| crystal | symmetry | case | method | remark | result | experimental value |
|---|---|---|---|---|---|---|
| As4Ba2In2Sr | C2/m | - | GGA-PBEsol | - | shear modulus (VRH average) 20.53 GPa; VRH Young's modulus 52.70 GPa; Poisson's ratio (Voigt–Reuss–Hill average) 0.284; polycrystalline longitudinal elastic wave velocity vl 3.469 km/s; aggregate shear-wave velocity VS 1.907 km/s; θD from elastic constants 205.6 K | - |
| CoNi | R-3m | - | GGA-PBEsol | without LO-TO splitting | ω_max(Γ) 297 cm^-1 | - |
| SiO2 | Ibam | -2.4% biaxial strain in the (010) plane | r²SCAN | without LO-TO splitting | ω_max(Γ) 1244 cm^-1 | unstrained SiO2 (P42/mnm): highest zone-centre phonon 966.2 cm⁻¹ (Raman) |
| GaMnNi | P63/mmc | - | HSE | - | net magnetic moment μ 1.46 μB per atom | - |
| NTiZnZr | P2/m | - | r²SCAN+rVV10 | - | atomic volume 14.5 Å³/atom | - |
| ZnY2ScC | P4/mmm | - | OFR2 | - | heat of formation -0.42 eV atom⁻¹ | - |
| ordered Ca2IrIn0.5Ga0.5N | I4/mmm | - | MACE-MPA-0 (machine-learned potential) | doubtful: the cell and its end members may not have kept one structure | ΔH_mix relative to Ca2IrInN (P4/mmm) and Ca2IrGaN (P4/mmm) 4.042 meV atom⁻¹ | - |
| Cd2Hg3Te5 | R3m | - | HSE | - | calculated energy band gap 0.40 eV | - |
| AgAs2BaCu | I-4m2 | on the lattice of BaMgCuAs2 | r²SCAN | - | c-axis resistivity–mean free path product 21.14 10⁻¹⁶ Ω m² | - |
| Cs2MgPbSeS3 | Cm | - | SevenNet-l3i5 (machine-learned potential) | - | K0 16 GPa | - |
| LuMn2Sb2 | P-3m1 | - | AM05+U | - | calculated energy band gap 0.00 eV | - |
| CdMg2Se6Zn3 | P3m1 | - | r²SCAN0 | - | calculated energy band gap 3.32 eV | - |
| MnO6SnSr2 | I4/m | +1.2% biaxial strain in the (001) plane | PET-OMat-S (machine-learned potential) | - | lowest Γ-point phonon frequency excluding acoustic modes (imaginary reported as negative) -75.88 cm^-1 | - |
| rock-salt caesium fluoride | - | +0.8% uniaxial strain along [001] | GGA-PBEsol | - | energy relative to the unstrained structure 0.073 meV atom⁻¹; stress along the uniaxial loading direction (positive for tension) 0.328 GPa | - |
| orthorhombic CuO2Sr | - | +2.4% shear strain between [010] and [001] | GGA-PBEsol | without LO-TO splitting | ω_max(Γ) 578 cm^-1 | unstrained CuO2Sr (Cmcm): highest zone-centre phonon 580 cm⁻¹ (single crystal, polarized far-infrared reflectivity fit) |
| Y3Ru2Cu | P4/mmm | - | GGA-PBEsol | - | lowest Γ-point phonon frequency excluding acoustic modes (imaginary reported as negative) 70.23 cm^-1; ab-plane electron-phonon resistivity at room temperature 13.93 μΩ-cm; phonon resistivity ρph parallel to c at room temperature 10.88 μΩ-cm; EPC constant λ 0.224; electronic MFP λe (T = 300 K) 13.31 nm | - |